DFT results

According to DFT-PBE, magnesium germanium diphosphide (010) (Pna21, orthorhombic) (8.2 Å film) has a calculated energy gap of 1.40 eV. Experiment gives bulk MgGeP2 (sphalerite, F-43m) a band gap of 2.0 eV.
At the rSCAN level, BaCdAsF (100) (P4/nmm, tetragonal) (8.8 Å film) shows a calculated energy gap of 1.21 eV.
At the DFT-PBEsol level, Zn4SSe2Te (P3m1, trigonal) shows a calculated energy gap of 0.35 eV.
At the hybrid DFT (HSE06) level, the (11-20) surface of In3GaN4 (R3m) (8.6 Å film) shows a calculated energy gap of 1.34 eV.
At the HSE06@PBE level, Cd3ZnS2Se2 (Cm) shows a calculated energy gap of 1.58 eV.
According to r2SCAN+D3(BJ), Sn2SSe2Te (Pm, monoclinic) (remark: doubtful: the gap is so narrow that the bands may be crossed or inverted) has a calculated energy gap of 0.10 eV.
According to PW91, rock salt scandium mononitride (001) (17.9 Å film) has a calculated energy gap of 0.00 eV. Experiment gives bulk ScN (Fm-3m) a band gap of 0.9 eV.
According to r2SCAN+rVV10, Sc2AlInGa2N6 (C2, monoclinic) has a calculated energy gap of 2.70 eV.
At the PW91 level, Ta2CN (Imm2) shows a calculated energy gap of 0.00 eV.
According to DFT (LDA), LiCaMg3B3N6 (R-3m, rhombohedral) has a calculated energy gap of 2.17 eV.
At the hybrid DFT (HSE06) level, a nanosheet of tetradymite-type Sb2SeTe2 (R-3m, rhombohedral) (2 layers) shows a calculated energy gap of 0.60 eV. When bulk Sb2SeTe2 (R-3m) is measured, the band gap is 0.34 eV (296 K, optical transmission).
According to PBE+D3(BJ), a sheet of alpha-SnO (P4/nmm) (4 layers) has a calculated energy gap of 0.28 eV. Experiment gives SnO (P4/nmm) an optical gap of 4.2 eV (nanostructure, 1 layer, electron energy-loss onset).
At the PBE0@PBE level, rh-indium sesquioxide (0001) (7.4 Å film) shows a calculated energy gap of 3.56 eV. Measurements on bulk In2O3 (corundum type, R-3c) find a band gap of 3.0 eV (approximate).
At the WC level, the (100) surface of ZrCuSi2 (P4/nmm) (3.7 Å film) shows a calculated energy gap of 0.00 eV.
At the r2SCAN+rVV10 level, TaNbRu2 (110) (P4/mmm, tetragonal) (10.7 Å film) shows a calculated energy gap of 0.00 eV.
According to hybrid DFT (HSE06), gamma-tin(II) fluoride (001) (10.3 Å film) (remark: doubtful: the step to a band edge, which was taken from another method's bands, may not hold here) has a calculated energy gap of 3.97 eV.
At the SCAN level, Nb4C3 (Fmmm, orthorhombic) shows a calculated energy gap of 0.00 eV.
According to DFT-PBEsol, Al3P2As (11-20) (P3m1, trigonal) (5.9 Å film) has a calculated energy gap of 0.28 eV.
At the revPBE level, copper (110) (7.6 Å film) shows a calculated energy gap of 0.00 eV. Experiment gives bulk Cu (Fm-3m) a band gap of 0 eV (a metal, no gap).
At the DFT (r2SCAN) level, the (110) surface of TaTiAl8 (P2/m) (7.6 Å film) shows a calculated energy gap of 0.00 eV.
According to AM05, NaMoSO (R3m, rhombohedral) has a calculated energy gap of 0.00 eV.
At the DFT-PBEsol level, 1T-palladium ditelluride (10-10) (10.5 Å film) shows a calculated energy gap of 0.00 eV. Experiment gives bulk PdTe2 (C6, P-3m1) a band gap of 0 eV (a metal, no gap).
According to DFT-PBEsol, GaAlN2 (110) (P4/mmm, tetragonal) (4.1 Å film) has a calculated energy gap of 1.13 eV.
According to GW (G0W0@PBE), HfTiO4 (I-4m2) has a calculated energy gap of 3.83 eV. As measured, HfTiO4 (orthorhombic, Pbcn) has an optical gap of 3.42 eV (film, as deposited, indirect allowed transition, XPS Hf:Ti 0.48:0.52, optical absorption).